Within r²SCAN, Ta$_4$NbV$_3$C$_8$ (Pmm2) is found to have a lattice constant a of 3.094 Å, a lattice constant b of 8.728 Å and a lattice constant c of 6.169 Å. Within r²SCAN, a Nb-for-Mo substitution ($\mathrm{Nb_{Mo}}$) (site 2 of 4) in TiMo$_7$ (P4/mmm) (1/28 substitution) is found to have a lattice constant a of 4.458 Å, a lattice constant c of 6.310 Å, a mean distance from the doped site to its 8 nearest neighbours of 2.760 Å and a change in volume per atom of 0.539 %. A Mn-for-Si substitution ($\mathrm{Mn_{Si}}$) (site 4 of 5) in Sn$_7$Si$_5$ (Pm) (1/10 substitution) was studied in r²SCAN, where its lattice constant a equals 7.483 Å, its lattice constant b equals 4.304 Å, its lattice constant c equals 10.62 Å, its mean distance from the doped site to its 4 nearest neighbours equals 2.612 Å and its change in volume per atom equals 0.664 %. Within r²SCAN, Bi substituting for Si (next to 1 Ge, 4 Si and 5 W) in W3GeSi5 (Fmm2) (1 in 15) is found to have a lattice constant a of 4.625 Å, a lattice constant b of 13.88 Å, a lattice constant c of 7.972 Å, a mean distance from the doped site to its 10 nearest neighbours of 2.754 Å and a change in volume per atom of 3.901 %. Within PBEsol, NbVCo2 (P4/mmm) is found to have a lattice constant a of 2.778 Å, a lattice constant c of 6.503 Å, a density of 8.659 g/cm³, a mean distance to the nearest neighbour of 2.472 Å and a shortest distance between two atoms of 2.386 Å. Within r²SCAN, KMgCl3 (P4/mbm) is found to have a lattice constant a of 6.909 Å and a lattice constant c of 5.061 Å. Within HSE06, C substituting for O (next to 2 Sn) in La2Sn2O7 (Fd-3m) (1 in 28) is found to have a lattice constant a of 10.74 Å, a mean distance from the doped site to its 2 nearest neighbours of 2.117 Å and a change in volume per atom of 1.223 %. Within r²SCAN, Nb$_3$Ru$_4$Cu (I4/mmm) is found to have a lattice constant a of 4.423 Å, a lattice constant c of 12.29 Å, a density of 10.31 g/cm³, a mean distance to the nearest neighbour of 2.638 Å and a shortest distance between two atoms of 2.616 Å. Within r²SCAN+D3(BJ), ZrTiSe4 (P2/m) is found to have a lattice constant a of 6.089 Å, a lattice constant b of 3.669 Å, a lattice constant c of 6.359 Å and a β of the conventional cell of 90.05 °. Within r²SCAN, Rh3Se8 (R-3) is found to have a lattice constant a of 8.566 Å and a lattice constant c of 10.30 Å. Measurements on it find a = 8.489, c = 10.199 Å (diffraction). A Ni-for-Al substitution ($\mathrm{Ni_{Al}}$) in AgCu$_2$AlS$_4$ (I$\bar{4}$2m) (1/4 substitution) was studied in r²SCAN, where its lattice constant a equals 5.416 Å, its lattice constant c equals 10.27 Å, its mean distance from the doped site to its 4 nearest neighbours equals 2.143 Å and its change in volume per atom equals -1.653 %. GaAl$_3$As$_3$Sb (Pmm2) was studied in r²SCAN, where its lattice constant a equals 4.105 Å, its lattice constant b equals 4.107 Å and its lattice constant c equals 11.59 Å. Within r²SCAN, a Cd-for-Al substitution ($\mathrm{Cd_{Al}}$) in NbRuAl$_2$ (P4/mmm) (25% Cd doping) is found to have a lattice constant a of 3.019 Å, a lattice constant c of 6.879 Å, a mean distance from the doped site to its 13 nearest neighbours of 2.898 Å and a change in volume per atom of 4.638 %. Within PBEsol, diiron silicide (P4/mmm) is found to have a lattice constant a of 2.768 Å and a lattice constant c of 8.174 Å. Ti$_3$Pd$_2$Al$_2$ (R$\bar{3}$m) was studied in r²SCAN, where its lattice constant a equals 4.431 Å and its lattice constant c equals 19.46 Å. Bi$_8$Se$_3$ (C2/m) was studied in r²SCAN+D3(BJ), where its lattice constant a equals 7.570 Å, its lattice constant b equals 4.352 Å and its lattice constant c equals 21.72 Å. A Sb-for-Mo substitution ($\mathrm{Sb_{Mo}}$) in orthorhombic CaMoO$_3$ (1/8 substitution) was studied in r²SCAN, where its lattice constant a equals 5.610 Å, its lattice constant b equals 7.769 Å, its lattice constant c equals 5.426 Å, its mean distance from the doped site to its 6 nearest neighbours equals 2.016 Å and its change in volume per atom equals 0.766 %. TaPtSSe$_3$ (P3m1) was studied in r²SCAN+D3(BJ), where its lattice constant a equals 3.567 Å and its lattice constant c equals 11.77 Å. A H-for-O substitution ($\mathrm{H_{O}}$) in α-tellurium(IV) oxide (1/16 substitution) was studied in r²SCAN, where its lattice constant a equals 4.854 Å, its lattice constant c equals 7.736 Å, its mean distance from the doped site to its 2 nearest neighbours equals 2.048 Å and its change in volume per atom equals 0.691 %. Within r²SCAN, a Pb-for-Ge substitution ($\mathrm{Pb_{Ge}}$) (site 2 of 2) in Ge$_2$Si$_5$C$_5$Sn$_2$ (R3m) (1/6 substitution) is found to have a lattice constant a of 3.426 Å, a lattice constant c of 61.38 Å, a mean distance from the doped site to its 4 nearest neighbours of 2.503 Å and a change in volume per atom of 1.301 %. Within r²SCAN, Mg substituting for Sn in BaNi2SnSb (P4/nmm) (10% Mg) is found to have a lattice constant a of 4.549 Å, a lattice constant c of 10.57 Å, a mean distance from the doped site to its 4 nearest neighbours of 2.733 Å and a change in volume per atom of -0.062 %. Within PBEsol, Si substituting for Ga in Heusler Co2MnGa (Fm-3m) (1 in 8) is found to have a lattice constant a of 5.623 Å, a mean distance from the doped site to its 8 nearest neighbours of 2.378 Å and a change in volume per atom of -0.527 %. A vanadium-for-Sn substitution in Ba$_2$TiSnO$_6$ (Fm$\bar{3}$m) (1/4 substitution) was studied in PBEsol, where its lattice constant a equals 8.079 Å, its mean distance from the doped site to its 6 nearest neighbours equals 1.990 Å and its change in volume per atom equals -0.916 %. A Sc-for-In substitution ($\mathrm{Sc_{In}}$) (site 3 of 3) in ordered In$_{0.375}$Al$_{0.625}$N (Cm) (1/9 substitution) was studied in r²SCAN, where its lattice constant a equals 12.00 Å, its lattice constant b equals 3.245 Å, its lattice constant c equals 11.38 Å, its mean distance from the doped site to its 4 nearest neighbours equals 2.056 Å and its change in volume per atom equals -0.342 %.